Calculated properties

DFT-PBEsol gives zincblende CuBr (r²SCAN-relaxed geometry) (remark: on the structure from r²SCAN) an ε_∞ of 6.81. Measurements on it find an electronic permittivity of 4. r2SCAN0 gives ZrSe₃ (P2₁/m, no. 11) an ε_∞ of 7.27. r2SCAN with independent particles and HSE06's gap predicts that aragonite CaCO₃ (Pnma, no. 62) (r²SCAN-relaxed geometry) has an ε_∞ of 2.77. Measurements on CaCO3 (calcite, R-3c) find an electronic permittivity of 2.683 (in the basal plane, extrapolated from visible refractive index, refractive index dispersion). DFT (LDA) predicts that BiTeI (P3m1, no. 156) has an ε_∞ of 14.4. Experimentally, BiTeI (P3m1) has an electronic permittivity of 19 (in the basal plane). DFT (r2SCAN) predicts that double perovskite Ca₂AlNbO₆ (lattice parameters and atomic positions from r2SCAN+rVV10) has an ε_∞ of 4.24. hybrid DFT (HSE06) predicts that CaCuP2O7 (P21/c) has an ε_∞ of 2.79. HSEsol gives distorted inverse spinel LiCuVO₄ an ε_∞ of 4.26. r2SCAN0 predicts that zabuyelite (Li₂CO₃) has an ε_∞ of 2.25. DFT-PBEsol gives PbCuAsS₃ (Pmn2₁, no. 31) an ε_∞ of 10.7. DFT (r2SCAN) gives cubic double perovskite Ba₂ZnWO₆ an ε_∞ of 4.53. r2SCAN with independent particles and HSE06's gap predicts that CaWO4 (I41/a) (on the r2SCAN structure) has an ε_∞ of 3.91. When it is measured, the electronic permittivity is 3.75 (scheelite, along c). DFT-PBE gives NdPO₄ (P2₁/c, no. 14) an ε_∞ of 3.50. HSEsol predicts that Mn₄Nb₂O₉ (P3̄c1, no. 165) has an ε_∞ of 4.73. DFT-PBEsol gives AlSb an ε_∞ of 11.9. Measurements on it find an electronic permittivity of 10.24. DFT-PBE predicts that rocksalt CaS (Fm3̄m, no. 225) has an ε_∞ of 4.99. r2SCAN with independent particles and G0W0's gap predicts that natisite-type Li₂TiGeO₅ (r²SCAN-relaxed geometry) has an ε_∞ of 3.16. r2SCAN with spin-orbit coupling, by independent particles and with the shift to HSE06's gap predicts that zincblende CuI (lattice parameters and atomic positions from r2SCAN+rVV10) has an ε_∞ of 5.31. Experiment gives CuI (F-43m) an electronic permittivity of 5.5 (optical dielectric constant). PBE+D3 gives Li₂SO₄·H₂O (P2₁, no. 4) an ε_∞ of 2.29. revPBE+D3 gives cubic perovskite KMgF₃ an ε_∞ of 2.05. In the lab, it shows an electronic permittivity of 1.85 (single crystal, infrared reflectivity at room temperature). revPBE+D3 gives BiTaO4 (Pnna) an ε_∞ of 5.84. r2SCAN0 gives Na₂W₂O₇ (Cmce, no. 64) an ε_∞ of 2.89. PBE0 predicts that tetragonal TbPO₄ has an ε_∞ of 3.01. B3LYP predicts that SmAlO₃ perovskite has an ε_∞ of 3.87. r2SCANh predicts that BaMgF4 (Cmc21) has an ε_∞ of 2.18.